Simulation summary

Crystal, Space group, Case, Method, Remark, Result, expt.
ZnSc3Ru2, P4/mmm, -, HSE06, -, calculated bandgap 0.00 eV, -
ε-indium monoselenide, -, external pressure of 2 GPa, LDA, -, calculated bandgap 0.20 eV, "InSe (P-6m2) at ambient pressure: band gap = 1.31 eV (4 K, near-band-edge photoluminescence peak)"
Ti4Pt3Cu, Pmmm, -, r2SCAN, -, ρ_calc 11.66 g/cm³; average distance from each atom to its closest neighbor 2.736 Å; a-axis length 3.850 Å; lattice parameter b 3.947 Å; unit cell dimension c 7.876 Å; mean distance d_avg of the 8 nearest atoms from the Pt site 2.749 Å, -
rhombohedral Mg2 Se4 Te1 Zn3, R3m, "-3.6% strain along the [1-100] axis, no transverse cell relaxation", HSE06, -, calculated minimum vertical band gap 1.423 eV; strain energy per atom 9.208 meV/atom; tension-positive uniaxial stress -3.248 GPa, -
zincblende gallium nitride, F-43m, (110)-plane biaxial strain: -2%, PBEsol+D3(BJ), -, volume 11.4 A^3/atom, unstrained GaN (P63mc): volume = 11.52 Å³/atom (diffraction)
cubic Cu1 In1 Mg1, F-43m, -, PET-OMAD-S (machine-learned potential), -, longitudinal acoustic velocity (polycrystalline average) 3.896 km s⁻¹; polycrystalline transverse sound velocity 1.889 km s⁻¹; Debye temperature (elastic) 233.7 K, -
tetragonal Cd1 Se4 Zn3, P-4m2, -, PET-MAD-S 1.6 (machine-learned potential), -, lowest Γ-point phonon frequency excluding acoustic modes (imaginary reported as negative) 44.86 cm-1, -
rhombohedral Ba2 Se1 Te1, R-3m, in the unit cell of Pb2SeTe, HSE06, -, calculated minimum vertical band gap 1.985 eV, -
tetragonal lead(II) oxide, I4/m, +3.6% [100]/[001] shear strain, HSE06, "doubtful: the k-points may have missed a band edge, or a crossing of bands", calculated bandgap 2.09 eV, "unstrained PbO (tetragonal, P4/nmm): band gap = 1.9 eV (indirect)"
cubic dicobalt silicide, Fm-3m, -, r2SCAN-L, -, volume 12.0 A^3/atom, Co2Si (Pnma): volume = 10.89 Å³/atom (diffraction)
tetragonal Ga2 La1 Sc1, P4/mmm, -, r2SCAN, -, ΔH_f -0.65 eV atom⁻¹, -
tetragonal Co1 Mn2 Zn1, P4mm, "+1.5% biaxial strain in (100), no Poisson relaxation", r2SCAN, without LO-TO splitting, ω_max(Γ) 248 cm-1, -
NbAgNi4, F-43m, -, HSEsol, -, volume 12.0 A^3/atom, -
rhombohedral Bi1 Ca2 O6 Sc1, R3, -, r2SCAN, -, "lowest Γ-point phonon frequency excluding acoustic modes (imaginary reported as negative) 169.8 cm-1; relative permittivity ε_r (electronic contribution, averaged over directions) 4.399; long-wavelength index of refraction (isotropic average) 2.097; double refraction (n_e − n_o) -0.028", -
trigonal Al2 Pt3 Rh1 Y2, P3m1, -, PBEsol, -, mean density of states in a window of roughly ±0.2 eV centred on E_F 0.484 states/eV per atom; Hill shear modulus 49.51 GPa; Young's modulus E in the Hill approximation 132.8 GPa; C11 213.8 GPa; C12 127.8 GPa; C13 97.15 GPa, -
rhombohedral magnesium hexafluorosilicate, R-3, -, HSE06, without LO-TO splitting, ω_max(Γ) 742 cm-1, -